Calculated properties

beta-quartz silica by LDA → average volume per atom 13.6 Å³ per atom; vs experiment: volume = 13.23 Å³/atom (diffraction)
In3Ga2AlSb6 (indium gallium aluminum antimonide) [P3m1, #156] by PBE → average volume per atom 33.3 Å³ per atom
LiAg3Pd2H4 (lithium silver palladium hydride) [Amm2, #38] by r2SCAN → average volume per atom 11.2 Å³ per atom
HgZnSe2 [P3m1] by LAK → average volume per atom 27.4 Å³ per atom
In5AlAs6 (indium aluminum arsenide) [P3m1, #156] by PBE → average volume per atom 28.5 Å³ per atom
LaAu2 [P6/mmm] by r2SCAN → average volume per atom 24.3 Å³ per atom
corundum-type Ta2Mg4O9 by TPSS → average volume per atom 10.9 Å³ per atom; vs experiment: volume = 10.82 Å³/atom (diffraction)
ZrNbTi2Si4 (zirconium niobium titanium silicide) [Pmmm, #47] by PBE → average volume per atom 16.0 Å³ per atom
KLaTi2O6 [P4/mmm], -3% biaxial strain in the (100) plane by PET-OMat-S (machine-learned potential) → average volume per atom 11.7 Å³ per atom
TaNbC [P3m1] by MACE-MPA-0 (machine-learned potential) → average volume per atom 13.9 Å³ per atom
Mo3TaS5Se3 [P3m1, #156] by rev-vdW-DF2 → average volume per atom 19.2 Å³ per atom
rutile-type zirconia, +1.2% biaxial strain in the (001) plane by PBEsol → average volume per atom 12.9 Å³ per atom; vs experiment: unstrained ZrO2 (P21/c): volume = 11.72 Å³/atom (diffraction)
Sr2MnReBi4 [I-4m2] by LDA → average volume per atom 26.6 Å³ per atom
PbSi5 [C2/m], +2% biaxial strain in the (010) plane by PET-OMat-S (machine-learned potential) → average volume per atom 24.0 Å³ per atom
MgCd4ZnS6 [P3m1], -2.4% biaxial strain in the (10-10) plane by PBEsol → average volume per atom 23.0 Å³ per atom
ordered Ge0.25Si0.75O2 [C2, #5], +1.2% biaxial strain in the (001) plane by PBEsol → average volume per atom 15.2 Å³ per atom
Mg5Zn2O7 [R-3m], -2.25% uniaxial strain along [11-20] by CHGNet 0.3.0 (machine-learned potential) → average volume per atom 9.7 Å³ per atom
rhombohedral germanium selenide by PBEsol → average volume per atom 21.8 Å³ per atom; vs experiment: GeSe (Pnma): volume = 22.57 Å³/atom (diffraction)
HgCdAsF [R3m, #160] by PBE → average volume per atom 26.8 Å³ per atom
In5N2As3 [C2, #5], -0.5% biaxial strain in the (001) plane by PET-MAD-S 1.6 (machine-learned potential) → average volume per atom 22.2 Å³ per atom
lonsdaleite germanium, +2.4% biaxial strain in the (0001) plane by Tersoff (force field) → average volume per atom 23.5 Å³ per atom; vs experiment: unstrained Ge (Fd-3m): volume = 22.64 Å³/atom (298 K, diffraction)
GeH [P-3m1] by r2SCAN+rVV10 (remark: doubtful: two programs disagree under rev-vdW-DF2) → average volume per atom 17.0 Å³ per atom
grattarolaite (Fe3PO7) [R3m], -2.25% biaxial strain in the (0001) plane by r2SCAN (remark: not the ground state) → average volume per atom 11.5 Å³ per atom; vs experiment: unstrained Fe3PO7 (R3m): volume = 11.54 Å³/atom (diffraction)
BaLa2TiO6 (barium lanthanum titanium oxide) [R32, #155], at 2 GPa by PW91 → average volume per atom 17.7 Å³ per atom
InLi3O2 (indium lithium oxide) [R-3m, #166] by SevenNet-0 (machine-learned potential) (remark: doubtful: it relaxed to a cell whose proportions differ from the given one's by over 8%) → average volume per atom 15.4 Å³ per atom
ordered Ge0.1Si0.9 [R3m, #160], +1.5% biaxial strain in the (0001) plane by Tersoff (force field) → average volume per atom 20.7 Å³ per atom
Cd2SeTe [R-3m], +1.2% biaxial strain in the (0001) plane by PBEsol → average volume per atom 25.0 Å³ per atom
PtPb [P63/mmc] by r2SCAN → average volume per atom 22.3 Å³ per atom; vs experiment: volume = 21.49 Å³/atom (diffraction)
NbNa2PO6 [R32, #155] by PBEsol → average volume per atom 14.1 Å³ per atom
La2Co3 intermetallic [Cmce, #64], +1.6% uniaxial strain along [001] by PBEsol → average volume per atom 18.1 Å³ per atom; vs experiment: unstrained La2Co3 (Cmce): volume = 19.59 Å³/atom (diffraction)
fcc iron by r2SCAN (remark: not the ground state; doubtful) → average volume per atom 12.1 Å³ per atom; vs experiment: volume = 11.89 Å³/atom (diffraction)
Cd3SnTe4 (cadmium tin telluride) [Pm-3m, #221] by PBEsol → average volume per atom 27.9 Å³ per atom